First-principles data

Q: What does PET-OMat-S+D3(BJ) (machine-learned potential) give for indium monoantimonide-I?
A: The cell volume per atom is 35 Å3/atom.
Experiment gives it a volume of 33.85 Å³/atom (diffraction).

Q: What does DFT-LDA give for the (111) surface of AuCu3-type YIn3 (Pm-3m) (8.1 Å film) (remark: doubtful: it includes the strain energy of another functional's geometry)?
A: The specific surface energy is 1.0 J m⁻².

Task: estimate the GGA-PBE result for a Si-for-Al substitution in trigonal In2GaAlP4 (P3m1, No. 156) (sublattice concentration 1/4) (remark: doubtful).
Answer: calculated largest gap near E_F 0.355 eV
Experimentally, undoped Al0.25Ga0.25In0.5P (alloy, F-43m) has a band gap of 2.25 eV (disordered alloy, at direct-indirect crossover composition).

Task: estimate the HSE06+D3(BJ) result for a neutral Cd antisite on the Zn site (site 3 of 4) in trigonal Cd2Zn2S3Se (P3m1, No. 156) (48 atoms/cell).
Answer: calculated largest gap near E_F 1.933 eV and calculated gap between the highest occupied and lowest unoccupied levels 1.933 eV